Computed values

## aluminium niobate (AlNbO<sub>4</sub>) (Pnc2), uniaxial strain ε = +2.4% along [100]
LDA results
calculated smallest direct gap: 3.203 eV

## Ta<sub>2</sub>WZrC<sub>4</sub> (Cmmm)
PBEsol results
energy of formation: -0.59 eV/atom

## Ca<sub>2</sub>CuN<sub>2</sub> (C2/m)
MACE-MPA-0 (machine-learned potential) results
remark: doubtful: it relaxed to a cell whose proportions differ from the given one's by over 8%; without LO-TO splitting
top optical phonon: 591 cm-1

## Rh<sub>5</sub>Sn (R32)
MACE-MPA-0 (machine-learned potential) results
lowest optical phonon at the zone centre (negative if imaginary): 88.66 cm⁻¹

## Ir<sub>2</sub>B (Pnnm)
PET-OMAD-S (machine-learned potential) results
remark: without LO-TO splitting
top optical phonon: 625 cm-1

## ScRuNiAl (F-43m)
PET-OMat-S (machine-learned potential) results
remark: without LO-TO splitting
top optical phonon: 294 cm-1

## CsBi<sub>2</sub>F<sub>7</sub> (Cmmm), +1.5% [001] uniaxial strain, lateral dimensions fixed
SOGGA results
calculated band gap: 3.53 eV

## Sc<sub>5</sub>GaN<sub>6</sub> (P2/m)
r2SCAN results
energy of formation: -1.83 eV/atom

## α-PbO2-type germanium oxide, +1.5% shear, axes [010] and [100]
rigid-ion Morse (force field) results
energy relative to the unstrained cell: 0.793 meV/atom
shear stress: 1.819 GPa

## WPdNi<sub>2</sub> (I-4m2)
LDA results
energy of formation: -0.09 eV/atom

## CsKRb<sub>2</sub>Te<sub>2</sub> (P-3m1)
HSE06 results
calculated band gap: 2.43 eV

## NiAu7 (Fm-3m)
LDA results
volume: 15.9 Å³/atom

## La4Au2Zn5Ag (Fmm2)
HSE03 results
volume: 23.7 Å³/atom

## CsKBi<sub>2</sub>O<sub>5</sub> (P1)
PBEsol results
remark: doubtful: the cell and its end members may not have kept one structure
energy of mixing from Cs2Bi2O5 and K2Bi2O5 in the P1 structure: 12.34 meV/atom

## Ta3ZrN4 (P-6m2), on the lattice of Ta3NbN4
LDA (VWN) results
density of states within about 0.2 eV of the Fermi level: 0.267 states/eV per atom

## NbV<sub>5</sub>Ir<sub>2</sub> (P-4m2)
PBEsol results
bulk modulus: 253 GPa

## CsLaTe2 (R-3m)
PBEsol results
elastic constant C13: 18.66 GPa
elastic constant C33: 45.43 GPa
elastic constant C44: 17.41 GPa
Poisson's ratio (Hill average): 0.271
longitudinal speed of sound in a polycrystal: 2.956 km/s
transverse speed of sound in a polycrystal: 1.657 km/s

## CaGe<sub>3</sub>S<sub>4</sub> (Pm), -1.2% biaxial strain parallel to (010)
rVV10 results
volume: 22.1 Å³/atom

## Mo<sub>4</sub>WRu<sub>3</sub> (P4/mmm)
MACE-MPA-0 (machine-learned potential) results
energy of formation: 0.23 eV/atom

## TiW<sub>2</sub>Nb<sub>3</sub>C<sub>3</sub> (R3)
MACE-MPA-0 (machine-learned potential) results
energy of formation: -0.44 eV/atom

## VFe (C2/c)
PBEsol results
volume: 11.4 Å³/atom
measured: VFe (Pm-3m): volume 12.32 Å³/atom (diffraction)

## CaPdAlSi<sub>2</sub> (I-4m2), (100)-plane biaxial strain: +3.6%, cell clamped out of plane
r2SCAN results
mean distance to the nearest neighbour: 2.629 Å
shortest distance from Ca to its first shell of neighbours: 3.176 Å
longest distance from Ca to its first shell of neighbours: 3.463 Å

## InAl2As3 (I-4m2)
PBEsol results
volume: 24.5 Å³/atom

## Ba<sub>2</sub>CrO<sub>4</sub> (I4/mmm)
LDA results
density of states within about 0.2 eV of the Fermi level: 0.453 states/eV per atom
spin polarisation near the Fermi level: 91.98 %
largest spin moment on one atom: 1.706 μB